{"formula": "hexagonal SrAuAs", "sg": "P-6m2, #187", "case": "neutral Au-on-As antisite defect, 24-atom host supercell, chemical potentials taken from the elemental phases", "xc": "MACE-MPA-0 (machine-learned potential)", "formation enthalpy [eV]": 1.0}
{"formula": "Ti3GaAl2", "sg": "C2/m", "case": "(100) surface, 8.4 Å film", "xc": "SevenNet-0 (machine-learned potential)", "E_surf [J/m2]": 1.8}
{"formula": "CaMgCu", "sg": "P31m", "case": "neutral Cu vacancy (next to 6 Ca and 3 Mg), 27-atom cell, from the pure elements", "xc": "LDA", "remark": "doubtful: it includes the strain energy of another functional's geometry", "formation enthalpy [eV]": 0.3}
{"formula": "rhombohedral BaPt3", "sg": "R-3m, #166", "xc": "PBEsol", "remark": "doubtful", "average v_F [10⁵ m/s]": 5.606}
{"formula": "tetragonal SrCa2Zn2", "sg": "I4/mmm, #139", "xc": "r2SCAN", "density of states within about 0.2 eV of the Fermi energy [states/eV per atom]": 0.905}
{"formula": "tetragonal NbRu2RhAl2", "sg": "P4mm, #99", "case": "Au dopant on a Ru site (8-fold site), 1 of 8 replaced", "xc": "PET-OMat-S (machine-learned potential)", "substitutional energy [eV]": 0.6}
{"formula": "CdGe2O5", "sg": "P-1", "case": "(010) surface, 9.9 Å film", "xc": "r2SCAN", "E_surf [J/m2]": 1.4}
{"formula": "rhombohedral Mg2NiCu3", "sg": "R-3m, #166", "case": "neutral Mg-site vacancy, 24-atom supercell", "xc": "r2SCAN", "density of states within about 0.4 eV of the Fermi energy [states/eV per atom]": 0.413}
{"formula": "PtCu", "sg": "Pm-3m", "xc": "LDA", "remark": "doubtful: the average over energy may be far from the value at the Fermi level itself, and can even change the other way", "density of states within about 0.4 eV of the Fermi energy [states/eV per atom]": 1.179}
{"formula": "calcium titanate-type MgAl2O4", "xc": "GW (G₀W₀@r2SCAN)", "theoretical largest gap near E_F [eV]": 8.243, "theoretical energy gap between occupied and unoccupied states [eV]": 8.243}
{"formula": "Cr3Mn3O8", "sg": "C2/m", "case": "neutral Cr vacancy (site 2 of 2), 28-atom cell, from the pure elements", "xc": "r2SCAN+rVV10", "remark": "not the ground state; doubtful: it includes the strain energy of another functional's geometry", "formation enthalpy [eV]": 5.0}
{"formula": "tetragonal CaIrNiP2", "sg": "I-4m2, #119", "case": "(100)-oriented surface, 3.9 Å slab", "xc": "PBEsol+DMFT", "theoretical bandgap [eV]": 0.0}
{"formula": "tetragonal Rh3PtAl4", "sg": "P4/mmm, #123", "case": "(110)-oriented surface, 8.3 Å slab", "xc": "r2SCAN+SOC", "remark": "doubtful: it includes the strain energy of another functional's geometry", "E_surf [J/m2]": 1.8}
{"formula": "orthorhombic CsRbLi2Cd2Te4", "sg": "C222, #21", "xc": "MS2", "remark": "doubtful: it includes the strain energy of another functional's geometry", "excess enthalpy over a mechanical mixture of I-4m2 CsLiCdTe2 and I-4m2 RbLiCdTe2 [meV atom⁻¹]": 1.459}
{"formula": "cubic Mn3Rh", "sg": "Pm-3m, #221", "case": "(111)-oriented surface, 10.3 Å slab", "xc": "PBEsol", "remark": "doubtful", "net magnetization [Bohr magnetons per atom]": 0.4}
{"formula": "rhombohedral V2WTa2C5", "sg": "R3m, #160", "case": "neutral C-site vacancy (site 3 of 5), 40-atom host supercell, chemical potentials taken from the elemental phases", "xc": "PBEsol", "remark": "doubtful: the cells may differ in a second way, such as a distortion that only some of them made, so their differences needn't come from the stated change", "formation enthalpy [eV]": 0.2}
{"formula": "tetragonal BaCaZn", "sg": "P4/nmm, #129", "case": "(110)-oriented surface, 8.1 Å slab", "xc": "PBEsol", "density of states within about 0.2 eV of the Fermi energy [states/eV per atom]": 0.999}
{"formula": "orthorhombic Ca2LaTaN4", "sg": "Pmn21, #31", "case": "neutral Ca-on-Ta antisite defect, 32-atom supercell", "xc": "DD-r2SCANH", "theoretical largest gap near E_F [eV]": 1.861, "theoretical energy gap between occupied and unoccupied states [eV]": 1.119, "total spin moment m_s of the cell [μB]": 3, "max. atomic spin moment m_s [μB]": 0.741}
{"formula": "tetragonal AgCu4", "sg": "P4/nmm, #129", "case": "(100)-oriented surface, 10.8 Å slab", "xc": "PBEsol", "density of states within about 0.2 eV of the Fermi energy [states/eV per atom]": 0.336}
{"formula": "monoclinic Ga5Al7", "sg": "C2/m, #12", "case": "neutral Ga-site vacancy (next to 8 Al and 4 Ga), 36-atom supercell", "xc": "PBEsol", "density of states within about 0.4 eV of the Fermi energy [states/eV per atom]": 0.413}
{"formula": "tetragonal Mg2Ga9Al", "sg": "P4/mmm, #123", "case": "Zn dopant on a Ga site (site 1 of 4), 1 of 18 replaced", "xc": "LDA", "density of states within about 0.4 eV of the Fermi energy [states/eV per atom]": 0.361}
{"formula": "rhombohedral Ni2AuSn4", "sg": "R-3m, #166", "case": "Pd dopant on an Au site, 1 of 4 replaced", "xc": "PBEsol", "substitutional energy [eV]": -0.6}
{"formula": "orthorhombic Ti5NbAl6", "sg": "Immm, #71", "case": "Zn dopant on an Al site (next to 4 Al, 2 Nb and 6 Ti), 1 of 18 replaced", "xc": "r2SCAN", "a-axis lattice constant [Å]": 3.968, "b-axis lattice constant [Å]": 8.159, "unit cell dimension c [Å]": 11.92, "mean dopant–neighbour distance over the 12 closest atoms [Å]": 2.837, "relative change in volume per atom [%]": -0.305}
{"formula": "monoclinic HfTi3Br10I2", "sg": "Cm, #8", "xc": "rVV10", "net magnetization [Bohr magnetons per atom]": 0.1}
{"formula": "Mn3Al10", "sg": "P63/mmc", "case": "Fe substituting for Mn, 1 in 6", "xc": "r2SCAN", "density of states within about 0.4 eV of the Fermi energy [states/eV per atom]": 0.372, "spin polarization P close to the Fermi level [%]": -14.40, "total spin moment m_s of the cell [μB]": 10.83, "max. atomic spin moment m_s [μB]": 2.173}
{"formula": "tetragonal UNiGa5", "sg": "P4/mmm, #123", "case": "neutral Ni-on-Ga antisite defect (12-fold site), 28-atom supercell", "xc": "PBEsol", "remark": "not the ground state; doubtful", "total spin moment m_s of the cell [μB]": 3.874}
{"formula": "tetradymite-type Bi2Te2Se", "sg": "R-3m, #166", "observed": "band gap 0.3 eV (kawazulite, rhombohedral tetradymite-type, single crystal, 295 K, infrared reflectance with Kramers-Kronig analysis)", "xc": "DD-RSH-CAM", "theoretical largest gap near E_F [eV]": 0.536, "theoretical energy gap between occupied and unoccupied states [eV]": 0.536}
{"formula": "α-As2Te3", "observed": "band gap 0.46 eV (alpha, monoclinic)", "xc": "r2SCAN+D3(BJ)", "theoretical largest gap near E_F [eV]": 0.600, "theoretical energy gap between occupied and unoccupied states [eV]": 0.600}
{"formula": "Föppl-structure LiO", "case": "As dopant on an O site, dopant: As, 25%", "xc": "r2SCAN", "a-axis lattice constant [Å]": 3.124, "unit cell dimension c [Å]": 9.883, "mean distance between the dopant and the closest atom [Å]": 1.737, "relative change in volume per atom [%]": 31.18}
{"formula": "cubic ZrNbCo4", "sg": "F-43m, #216", "case": "neutral Nb-site vacancy, 24-atom host supercell, chemical potentials taken from the elemental phases", "xc": "LDA", "remark": "doubtful: it includes the strain energy of another functional's geometry", "formation enthalpy [eV]": 2.0}
{"formula": "monoclinic Sn2Te5", "sg": "C2/m, #12", "xc": "PBEsol", "remark": "without LO-TO splitting", "maximum zone-center phonon frequency (no LO-TO splitting) [cm-1]": 167}
{"formula": "orthorhombic UB2C", "case": "(001)-oriented surface, 8.1 Å slab", "xc": "PBEsol", "work function Φ [eV]": 4.8}